{"compound": "triclinic C6H10BrNPbS2", "space_group": "No. 2", "method": "rVV10", "remark": "without LO-TO splitting", "highest phonon wavenumber at q = 0 (without LO–TO splitting) [cm^-1]": 3062}
{"compound": "rhombohedral Ag1 Co2 Sn4", "space_group": "No. 166", "method": "PET-OMat-S (machine-learned potential)", "remark": "without LO-TO splitting", "highest phonon wavenumber at q = 0 (without LO–TO splitting) [cm^-1]": 196}
{"compound": "orthorhombic Ge1 Hf2 Si3", "space_group": "No. 38", "method": "PET-OMAD-S (machine-learned potential)", "remark": "without LO-TO splitting", "highest phonon wavenumber at q = 0 (without LO–TO splitting) [cm^-1]": 374}
{"compound": "orthorhombic Cl (chlorine)", "space_group": "No. 64", "system": "at 1.5 GPa", "method": "DFT (LDA)", "remark": "doubtful: it relaxed to a cell whose proportions differ from the given one's by over 8%; without LO-TO splitting", "highest phonon wavenumber at q = 0 (without LO–TO splitting) [cm^-1]": 449, "experiment": "Cl (Cmce) at ambient pressure: highest zone-centre phonon = 540 cm⁻¹ (15 K, Raman spectroscopy)"}
{"compound": "tetragonal Ge2 Mg1 Pd1 Ru1", "space_group": "No. 119", "method": "MACE-MPA-0 (machine-learned potential)", "remark": "without LO-TO splitting", "highest phonon wavenumber at q = 0 (without LO–TO splitting) [cm^-1]": 268}
{"compound": "orthorhombic Li2 Pd1 Se2", "space_group": "No. 36", "method": "DFT (PBEsol)", "remark": "without LO-TO splitting", "highest phonon wavenumber at q = 0 (without LO–TO splitting) [cm^-1]": 316}
{"compound": "trigonal Br6 Ni2 Pb1", "space_group": "No. 162", "method": "rVV10", "remark": "without LO-TO splitting", "highest phonon wavenumber at q = 0 (without LO–TO splitting) [cm^-1]": 179}
{"compound": "hexagonal Cu1 Ge1 La1", "space_group": "No. 187", "system": "+1.5% biaxial strain in the (0001) plane, other dimensions held", "method": "vdW-DF3-opt1", "remark": "without LO-TO splitting", "highest phonon wavenumber at q = 0 (without LO–TO splitting) [cm^-1]": 205}
{"compound": "cubic strontium disilicide", "method": "DFT (LDA)", "remark": "without LO-TO splitting", "highest phonon wavenumber at q = 0 (without LO–TO splitting) [cm^-1]": 429}
{"compound": "cubic Cd3 Ge1 Te4", "space_group": "No. 221", "method": "hybrid DFT (HSE06)", "remark": "without LO-TO splitting", "highest phonon wavenumber at q = 0 (without LO–TO splitting) [cm^-1]": 119}
{"compound": "tetragonal In1 Li8", "space_group": "No. 139", "method": "AM05", "remark": "without LO-TO splitting", "highest phonon wavenumber at q = 0 (without LO–TO splitting) [cm^-1]": 348}
{"compound": "hexagonal C1 Co1 Ga1 Mo1", "space_group": "No. 186", "method": "DFT (PBEsol)", "remark": "without LO-TO splitting", "highest phonon wavenumber at q = 0 (without LO–TO splitting) [cm^-1]": 655}